Calculated properties

Task: estimate the DFT (PBE) result for orthorhombic MnCo2NiC2 [C222].
Answer: volume 9.4 Å^3/atom

Task: estimate the rev-vdW-DF2 result for trigonal Ta3Pb3C4Ge2 [P3m1].
Answer: volume 19.2 Å^3/atom

Q: What does rSCAN give for cubic PtZn2 [Fm-3m]?
A: The volume is 17.1 Å^3/atom.

Task: estimate the DFT (PBEsol) result for monoclinic W3MnCo4P4 [Pm] (-1.6% biaxial strain in the (010) plane).
Answer: volume 11.4 Å^3/atom

Q: What does PW91 give for tetragonal GeSi3O8 [P-4]?
A: The volume is 14.6 Å^3/atom.

Task: estimate the r2SCAN meta-GGA result for orthorhombic HfNbGe4 [F222].
Answer: volume 16.9 Å^3/atom

Q: What does r2SCAN+D4 give for monoclinic SbBr3 [C2/m] (-1.6% uniaxial strain along [100])?
A: The volume is 34.0 Å^3/atom.
In the lab, unstrained SbBr3 (P212121) shows a volume of 34.39 Å³/atom (diffraction).

Q: What does PBE+D3(BJ) give for monoclinic VPtTe4 [P2/m]?
A: The volume is 24.7 Å^3/atom.

Q: What does DFT (PBEsol) give for In2NP [R3m]?
A: The volume is 20.1 Å^3/atom.

Task: estimate the r2SCAN+D3(BJ) result for trigonal Ga8Se5S3 [P3m1] (-0.5% biaxial strain in the (0001) plane).
Answer: volume 23.3 Å^3/atom

Q: What does DFT (PBE) give for diamond cubic Si [Fd-3m]?
A: The volume is 20.4 Å^3/atom.
In the lab, it shows a volume of 20.02 Å³/atom (298 K, diffraction).

Q: What does r2SCAN meta-GGA give for monoclinic ZrNbNi2 [Pm]?
A: The volume is 15.5 Å^3/atom.